Simulation summary

Formula, Symmetry, observed, Functional, Remark, Result
BaPt2, Fd-3m, -, r2SCAN, -, R(450 nm) 42 %; R(550 nm) 63 %; R(633 nm) 57 %; R(650 nm) 56 %
SrCu3Ga, Imma, -, r2SCAN, -, theoretical VBM–CBM gap 0.0 eV
C24H20N2O6, P-1, -, r²SCAN+rVV10 shifted to the HSE06 gap, -, direct-transition absorption onset at α = 1 × 10⁴ cm⁻¹ 3.36 eV; theoretical absorption onset relative to the band gap 0.02 eV; direct-transition absorption onset at α = 10 × 10⁴ cm⁻¹ 4.15 eV; α_direct at λ = 589 nm 0.00 per μm; ideal solar cell efficiency for a 0.5 μm thick absorber with direct absorption only 1.0 %
CeIr3Si2, P6/mmm, -, r2SCAN, -, N(EF) with SOC 0.65 per eV per atom
PbSeCl, C2/m, -, r²SCAN+rVV10, -, valence-band separation Ev1 − Ev2 0.15 eV
Fr2RaNb2O7, C2/m, -, r2SCAN, -, second-order elastic constant C11 122 GPa; second-order elastic constant C12 -5.4 GPa; second-order elastic constant C13 22.7 GPa; second-order elastic constant C22 147 GPa; second-order elastic constant C23 23.4 GPa; second-order elastic constant C33 40.1 GPa
Ba2YTi3O8, P4/mmm, -, r²SCAN+U, -, mean Bader charge on barium atoms 1.55 e; mean Bader charge on yttrium atoms 2.10 e; mean Bader charge on titanium atoms 1.97 e; mean Bader charge on oxygen atoms -1.39 e
TbAuSn, P63mc, -, r2SCAN, -, "resistivity × MFP, worst axis 177 ×10⁻¹⁶ Ω m²"
Y2Ag3BiSe6, C2/m, -, r2SCAN, -, mean Bader charge on silver atoms 0.43 e; mean Bader charge on yttrium atoms 1.97 e; mean Bader charge on bismuth atoms 1.14 e; mean Bader charge on selenium atoms -1.06 e
TiNbPd2, Pmmm, -, r2SCAN, -, net magnetic moment μ 0.0 Bohr magnetons per atom
LaAu9Bi2, R-3m, -, r2SCAN, -, N(EF) with SOC 0.35 per eV per atom
Ca3HfSi2O9, P21/c, -, r2SCAN, -, bulk modulus 115 GPa
UPtGe, Pnma, UPtGe (Imm2): volume = 19.36 Å³/atom (diffraction), r2SCAN, -, atomic volume 20 Å³/atom
Rb2K3AgBr6, C2/m, -, r²SCAN+rVV10, -, valence-band separation Ev1 − Ev2 0.22 eV
InTi4S8, R-3m, -, r2SCAN, -, interband imaginary permittivity ε″ at 3 eV 4.8; interband imaginary permittivity ε″ at 5 eV 8.9
La4IrPd, C2/c, -, r2SCAN, -, N(EF) with SOC 1.03 per eV per atom
CsPt2B2, C2/m, -, r2SCAN, -, "absorption cross section per particle volume (C_abs/V) for a small sphere immersed in water, 400 to 700 nm 3.7 μm²/μm³; absorption cross section per particle volume (C_abs/V) for a small sphere immersed in water, 700 to 1350 nm 13 μm²/μm³"
Gd3Si2S8Cl, C2/c, -, r2SCAN, -, mean Bader atomic volume of gadolinium 16.9 Å3; mean Bader atomic volume of silicon 5.3 Å3; mean Bader atomic volume of sulfur 27.4 Å3; mean Bader atomic volume of chlorine 31.8 Å3
Cs2AgPdCl5, P4/mmm, -, r²SCAN+rVV10 shifted to the HSE06 gap, -, static index of refraction (electronic only) 2.06; optical permittivity ε_opt 4.23; index of refraction at 589 nm 2.44; zero-frequency electronic birefringence Δn(0) 0.340; 589 nm birefringence 0.755; direct-transition absorption onset at α = 1 × 10⁴ cm⁻¹ 2.18 eV
Fr2Pd3S4, Fmmm, -, r²SCAN+rVV10, -, formation enthalpy -0.9 eV/atom
SrHfBi3, Pbcm, -, r²SCAN+rVV10, -, formation enthalpy -0.5 eV/atom
Sr4Fe3RuO12, P4/mmm, -, r²SCAN+U, -, atomic volume 12 Å³/atom
Cu2Au5Zn5, C2/m, -, r2SCAN, -, unscreened Drude plasma energy 7.64 eV; lowest bare plasma energy over all polarisations 7.30 eV; Q_LSP (−ε′/ε″) at 633 nm 1.7; absorptance averaged over the solar spectrum in the opaque limit 21 %; T_lum (film thickness 10 nm) 36 %; hyperbolic window width 0.00 eV
Ca2PbVCl8, P2/m, -, r²SCAN+U+rVV10, -, hole effective mass along the c axis 39 m_0
Ni2PdCu9, P4/mmm, -, r2SCAN, "metallic, and in good metals electrons carry most of the heat", Pugh's ratio B/G 3.16; compressional wave velocity 5.12 km s⁻¹; shear wave velocity 2.41 km s⁻¹; average sound speed v_avg 2.72 km s⁻¹; characteristic Debye temperature Θ 358 K; minimum lattice thermal conductivity κ_min 1.1 W/mK
Cu2FeF9, P-3m1, -, r²SCAN+U, -, basal-plane hole effective mass 1.3 m_0; hole effective mass along the c axis 1.5 m_0
ScTiCoRu, F-43m, -, r2SCAN, -, interband imaginary permittivity ε″ at 3 eV 24; interband imaginary permittivity ε″ at 5 eV 14
AgAuC4S4O12F12, C2/c, -, r²SCAN+rVV10, -, formation enthalpy -1.4 eV/atom
Rb2CeCl8, C2/m, -, r²SCAN+rVV10 shifted to the HSE06 gap, -, "n (E ∥ b, λ = 589 nm) 1.71; index of refraction at 16° to the a-axis for a wavelength of 589 nm 1.74; RI at 589 nm (38° from the c axis) 2.01"
Ca2LaRuO6, Pc, -, r2SCAN, -, mean Bader charge on calcium atoms 1.58 e; mean Bader charge on lanthanum atoms 2.14 e; mean Bader charge on ruthenium atoms 2.13 e; mean Bader charge on oxygen atoms -1.24 e
Nb3Mn8Zn, Cm, -, r2SCAN, -, second-order elastic constant C46 1.7 GPa
Ac2MgHfS6, P21/c, -, r2SCAN, -, mean Bader charge on magnesium atoms 1.71 e; mean Bader charge on actinium atoms 2.13 e; mean Bader charge on hafnium atoms 2.26 e; mean Bader charge on sulfur atoms -1.37 e